DFT results

Q: What does BEEF-vdW give for chlorine incorporated on the selenium sublattice (Cl_Se) (next to 1 Ge and 1 Sb) in GeSb3Se6 (P1, No. 1) (1-in-18 replacement) (remark: doubtful: it includes the strain energy of another functional's geometry)?
A: The substitutional energy is -0.85 eV.

Task: estimate the r2SCAN result for La4H11F (Cm, No. 8).
Answer: theoretical energy band gap 1.47 eV

Q: What does revTPSS give for K2H4CdCr2O10 (P-1) (remark: doubtful: it includes the strain energy of another functional's geometry)?
A: The formation energy per atom is -1.43 eV per atom.

Task: estimate the r2SCAN+D4 result for a neutral phosphorus-on-gallium antisite (P_Ga) (site 4 of 4) in Ga4Al2N5P (Cm, No. 8) (36-atom supercell, elemental reference states) (remark: doubtful: it includes the strain energy of another functional's geometry).
Answer: E_form 3.89 eV

Task: estimate the HSE06 result for ordered Ga0.875Al0.125P (R3m, No. 160).
Answer: theoretical largest energy gap near the Fermi level 2.241 eV and theoretical HOMO-LUMO energy gap ΔEHL 2.241 eV

Task: estimate the HSE06 result for AgAu3Hg4SeS3 (P1) (remark: doubtful: it includes the strain energy of another functional's geometry).
Answer: ΔH_mix relative to AgAu3Hg4S4 (P-1) and AgAu3Hg4Se4 (P-1) 1.054 meV/atom

Q: What does PET-OMat-S (machine-learned potential) give for a (100)-oriented surface of Sc4FeRh3 (I4/mmm, No. 139) (4.5 Å thick)?
A: The specific surface energy is 1.47 J/m2.

Task: estimate the r2SCAN result for a (100)-oriented surface of VFePt2 (Pmmn, No. 59) (8.6 Å thick) (remark: doubtful).
Answer: specific surface energy 1.97 J/m2

Task: estimate the PBEsol result for barium incorporated on the calcium sublattice (Ba_Ca) in CaYPd4In2 (P-6m2, No. 187) (1-in-4 replacement).
Answer: electronic DOS in a window of about ±0.4 eV centered on the Fermi energy 0.499 states/eV per atom

Experimentally, AgP2BiSe6 (R-3) has a volume of 25.30 Å³/atom (293 K, diffraction).
Q: What does r2SCAN+D3(BJ) give for AgP2BiSe6 (R-3)?
A: The cell volume per atom is 25.5 A^3/atom.

Q: What does HSE06 give for Pd substituting for Pt (next to 6 Mg and 3 Sc) in MgScPt (P31m) (1 in 18)?
A: The substitutional energy is 0.80 eV.

Q: What does HSE06 give for a (100)-oriented surface of LaPdGa2Si (Imm2, No. 44) (12.5 Å thick)?
A: The E_vac − EF is 3.96 eV.

Q: What does r2SCAN+rVV10 give for IrRhZnAl (F-43m, No. 216)?
A: The electronic DOS in a window of about ±0.4 eV centered on the Fermi energy is 0.266 states/eV per atom.

Q: What does LDA give for a sheet of Pt2SSe3 (P21/m) (2 layers)?
A: The E_vac − E_VBM is 5.42 eV.

Q: What does HSE06 give for the (100) surface of MnZn2N3 (Cmc21) (4.7 Å film) (remark: not the ground state)?
A: The magnetic moment is 0.33 μB per atom.

Q: What does r2SCAN give for cadmium incorporated on the indium sublattice (Cd_In) in NiCu2In (P4/mmm, No. 123) (1-in-8 replacement)?
A: The lattice parameter a is 3.706 angstrom, the cell length c is 3.878 angstrom, the average distance from the impurity site to the 12 nearest atoms is 2.661 angstrom and the volume change per atom is -0.238 %.

Q: What does r2SCAN give for a (110) film of CrMnAl2 (about 10 Å thick, with Ga for the outermost Al) (remark: doubtful)?
A: The theoretical energy band gap is 0.00 eV.

Task: estimate the LDA (VWN) result for Au2AgIn (I-4m2).
Answer: theoretical energy band gap 0.00 eV

Task: estimate the r2SCAN+D3(BJ) result for a (110)-oriented surface of VPdAu (I4mm, No. 107) (13.6 Å thick) (remark: doubtful: it includes the strain energy of another functional's geometry).
Answer: specific surface energy 1.88 J/m2

Task: estimate the MS-B86bl result for Sb substituting for Pd in PdNiGe (P4/nmm) (1 in 8) (remark: doubtful: it includes the strain energy of another functional's geometry).
Answer: substitutional energy 3.15 eV

Task: estimate the HSE06 result for a neutral indium-on-arsenic antisite (In_As) (site 2 of 3) in ordered In0.125Ga0.875P0.625As0.375 (Cm, No. 8) (32-atom supercell, elemental reference states) (remark: doubtful: it includes the strain energy of another functional's geometry).
Answer: E_form 2.97 eV

Q: What does r2SCAN give for Hf3SnO8 (P2)?
A: The cell volume per atom is 12.1 A^3/atom.

Q: What does PET-OMat-S (machine-learned potential) give for Ag substituting for Pd in PtPdNi3 (C2/m) (1 in 6)?
A: The substitutional energy is 0.47 eV.

Task: estimate the mBEEF result for YZrSb (I4/mmm, No. 139).
Answer: electronic DOS in a window of about ±0.4 eV centered on the Fermi energy 0.920 states/eV per atom

Task: estimate the PBEsol result for a neutral vacancy on the niobium sublattice (V_Nb) in K3TiNb2O9 (P-3m1, No. 164) (cell size N_atoms = 30).
Answer: electronic DOS in a window of about ±0.4 eV centered on the Fermi energy 0.386 states/eV per atom

Q: What does HSE12 give for TaMoIr3Co3 (Amm2, No. 38)?
A: The theoretical energy band gap is 0.00 eV.

Task: estimate the MS0 result for LaYMo2O8 (I-4m2, No. 119) (remark: doubtful: it includes the strain energy of another functional's geometry).
Answer: ΔH_mix relative to LaMoO4 (I41/amd) and YMoO4 (I41/amd) 13.75 meV/atom

Task: estimate the PBEsol result for a (100)-oriented surface of Cu2AlBSe4 (I-4, No. 82) (8.1 Å thick) (remark: doubtful: the cells may differ in a second way, such as a distortion that only some of them made, so their differences needn't come from the stated change).
Answer: specific surface energy 0.86 J/m2

Task: estimate the MACE-MPA-0 (machine-learned potential) result for a neutral vacancy on the palladium sublattice (V_Pd) (site 1 of 2) in MgPd3Au12 (P4/mmm, No. 123) (32-atom supercell, elemental reference states).
Answer: E_form 0.77 eV

Task: estimate the WC result for a film, in (100) orientation, of LaNi2SnP (~11 Å thick, indexed on the ordered crystal's axes, outermost La replaced by Y).
Answer: E_vac − EF 3.92 eV

Q: What does r2SCAN give for Ga2Al3BSb2As4 (Cm, No. 8)?
A: The ΔH_mix relative to Ga2Al3BAs6 (Cm) and Ga2Al3BSb6 (Cm) is 52.06 meV/atom.

Task: estimate the LDA result for a nanosheet of WSSe (Pnma, No. 62) (2 layers thick).
Answer: E_vac − E_VBM 5.35 eV